Simulation summary

PBE run on tetragonal Br10 K3 O1 Re2 in I4/mmm, uniaxial strain ∥ [001]: -3% finished: largest spin moment on one atom = 0.980 μB
r²SCAN run on Ag2FeAlF7 in Imma finished: largest spin moment on one atom = 3.740 μB
PBE+U run on KCoAlF6 in Imma finished: largest spin moment on one atom = 2.800 μB
PBEsol run on EuPbSeTe in R3m finished: largest spin moment on one atom = 6.614 μB
r²SCAN run on monoclinic Cr2 Na6 O7 in Pc finished: largest spin moment on one atom = 1.880 μB
PBE+U run on orthorhombic Ba2 Ge2 Ni1 O7 in P2₁2₁2 finished: largest spin moment on one atom = 1.800 μB
LDA run on shandite Co₃Sn₂S₂ finished: largest spin moment on one atom = 0.244 μB [experiment: ordered moment 0.28 μB (rhombohedral shandite, single crystal, for Co, 8 K, elastic neutron scattering)]
PBE run on tetragonal Eu1 Ga4 in I4/mmm, ε_biax = +4.5% in the (001) plane, all other strains zero finished: largest spin moment on one atom = 6.583 μB, energy relative to the unstrained cell = 25.07 meV/atom, mean in-plane stress, positive in tension = 3.992 GPa
PBEsol+U run on CrCl₃ (chromium trichloride), isolated sheet finished: largest spin moment on one atom = 2.857 μB
PBE run on hexagonal C1 Co4 Y1 in P6/mmm finished: largest spin moment on one atom = 1.640 μB
HSE06 run on monoclinic CrI₂ (chromium diiodide) in P2₁ finished: largest spin moment on one atom = 3.814 μB [experiment: CrI2 (Cmc21): ordered moment 2.95 μB (for Cr, 8 K, time-of-flight neutron powder diffraction)]
PW91 run on monoclinic Mn1 S2 Zn1 in Cm finished: largest spin moment on one atom = 4.307 μB